## SnGe in P2/c
PW91 results
mean density of states in a window of roughly ±0.2 eV centred on E_F: 0.434 states/eV per atom
mean Fermi velocity ⟨v_F⟩: 10.69 10⁵ m/s

## VCoGe in No. 194
MACE-MPA-0 (machine-learned potential) results
heat of formation: -0.30 eV per atom

## SnGe2O6 in No. 5, -1% biaxial strain in the (010) plane
rigid-ion Morse (force field) results
volume per atom: 17.8 Å3/atom

## MgHgCl2Br2 in No. 8
LDA results
volume per atom: 24.4 Å3/atom

## ordered Ga0.5Al0.5N in No. 156, -1.5% biaxial strain in the (0001) plane
PBEsol results
low-frequency dielectric constant: 9.2

## Ti2NbVSi4 in No. 47
LDA results
mean density of states in a window of roughly ±0.2 eV centred on E_F: 0.601 states/eV per atom

## BiSbSe3 in No. 160
r²SCAN0 results
remark: doubtful: the step to a band edge, which was taken from another method's bands, may not hold here
calculated bandgap energy: 0.84 eV

## ordered Sn0.2Ge0.4Si0.4 in No. 8
PBEsol results
calculated bandgap energy: 0.17 eV

## Cs2Sr2Cl3I3 in P-4m2
PBEsol results
effective mass of electrons: 0.35 m_0

## marcasite-type FeSe2 in No. 58, +2% biaxial strain in the (010) plane
r2SCAN results
volume per atom: 17.0 Å3/atom
lab value: unstrained FeSe2 (Pnnm): volume 16.52 Å³/atom (198 K, diffraction)

## ordered TaW1.5Mo0.5 in No. 35
MACE-MPA-0 (machine-learned potential) results
volume per atom: 16.7 Å3/atom

## AgCu5Sn2 in No. 6, +1% biaxial strain in the (010) plane
optB88-vdW results
remark: doubtful
mean density of states in a window of roughly ±0.2 eV centred on E_F: 0.278 states/eV per atom

## Al2TaNbO8 in No. 8, +2.4% biaxial strain in the (010) plane
PBE results
lattice parameter a: 12.56 angstrom
lattice parameter b: 3.745 angstrom
cell parameter along the c axis: 6.682 angstrom
mass per unit volume: 5.056 g/cm3
mean nearest-neighbour (NN) spacing: 1.885 angstrom
shortest center-to-vertex distance in the O coordination polyhedron: 1.796 angstrom

## NaBiTi2O6 in No. 99
PBE+U results
volume per atom: 13.5 Å3/atom

## Mg2Cd2Se3Te in No. 156, +3.6% biaxial strain in the (0001) plane
PBE results
volume per atom: 31.3 Å3/atom

## GeO2 in No. 180, on the lattice of TiO2
r²SCAN+D3(BJ) results
calculated bandgap energy: 2.16 eV
lab value: unstrained GeO2 (rutile, P42/mnm): optical gap 5.35 eV (direct-allowed transition)